HgSn [Pm-3m] by r²SCAN (remark: doubtful) → V/N 25.8 A^3/atom
PtGeS2Se [C2/m] by mTASK → calculated band-gap energy 1.75 eV
Zn3PCl2I [Pm] by GGA-PBEsol → effective mass of electrons 0.24 m0
AgTlSnCl5F [P1] by r2SCAN+rVV10+SOC → calculated direct gap Eg,dir 2.662 eV
TaB2 (tantalum diboride) [I41/amd] by GGA-PBEsol → V/N 9.0 A^3/atom; vs experimental value: TaB2 (P6/mmm): volume = 8.81 Å³/atom (diffraction)
Hg3ZnSTe3 [R3m], -1.2% (11-20) biaxial strain by GGA-PBEsol (remark: without LO-TO splitting) → ω_max(Γ) 276 cm^-1
Cd2Mg2SSe3 [P3m1] by r²SCAN (remark: without LO-TO splitting) → ω_max(Γ) 356 cm^-1
CsLiTeBr6 [P312] by GGA-PBEsol → effective mass of electrons 1.69 m0
Mg2TiO4 (dimagnesium titanate) [C2/m], using the Mg2HfO4 cell parameters by HSE → calculated band-gap energy 4.21 eV
ordered MgS0.5Te0.5 [P3m1], uniaxial strain ε = -1% along [0001] by HSE → calculated direct gap Eg,dir 2.446 eV, total energy per atom referenced to zero strain 0.471 meV per atom, uniaxial stress (+ tensile, − compressive) -0.536 GPa
Ag2CdVTe4 [I-42m] by DFT-LDA (remark: doubtful: it includes the strain energy of another functional's geometry) → ΔEf -0.02 eV per atom
Mn3Pt [Pm-3m] by GGA-PBEsol → mean density of states in a window of roughly ±0.2 eV centred on EF 1.211 states/eV per atom, mean Fermi speed 3.556 10⁵ m/s, degree of spin polarisation around EF 15.87 %, largest local magnetic moment (spin contribution) 0.538 Bohr magnetons; vs experimental value: ordered moment = 3 μB (for Mn, give or take 0.3, at 77 K, by neutron diffraction, on a powder)
ordered Hf0.75Ti0.25Zn [Im-3m] by vdW-DF2 → mean density of states in a window of roughly ±0.4 eV centred on EF 0.554 states/eV per atom
TiNbMo2 [Pm] by revTPSS → V/N 16.1 A^3/atom
CoPdPt2N [P4/mmm] by GGA-PBEsol (remark: doubtful: the cell is unstable against strain in DFT) → C11 353.6 GPa, C12 171.7 GPa, C13 193.0 GPa, C33 329.2 GPa, C44 59.39 GPa
NiCo2Sn2 [P-6m2] by MS2 (remark: not the ground state) → net magnetic moment μ 0.54 μB/atom
Sb6GaP3As4 [R3m], on the lattice of In6GaP3As4 by vdW-DF-cx → mean density of states in a window of roughly ±0.4 eV centred on EF 0.453 states/eV per atom
ZrPtGa [P63/mmc], uniaxial strain ε = +1.5% along [11-20] by SOGGA (remark: doubtful) → total energy per atom referenced to zero strain 2.840 meV per atom
ZrNbAl4 [P6/mmm] by HISS+SOC → V/N 16.9 A^3/atom
TaPdGe [P-6m2] by GGA-PBEsol → mean density of states in a window of roughly ±0.2 eV centred on EF 0.667 states/eV per atom, G_VRH 66.00 GPa, modulus of elasticity (Hill average) 178.9 GPa, C11 299.9 GPa, C12 209.8 GPa, C13 132.3 GPa
Sb3AsO2S4 [Cm] by HSE06+D3(BJ) (remark: doubtful: it relaxed to a cell whose proportions differ from the given one's by over 8%) → calculated band-gap energy 1.38 eV
Al3PAsSb [Cm], external pressure of 1.5 GPa by DD-RSH-CAM → calculated band-gap energy 1.44 eV
Cd3ZnS3Se [R3m] by PET-OMat-S (machine-learned potential) (remark: without LO-TO splitting) → ω_max(Γ) 268 cm^-1
BiP3 [R3] by r²SCAN → calculated band-gap energy 0.82 eV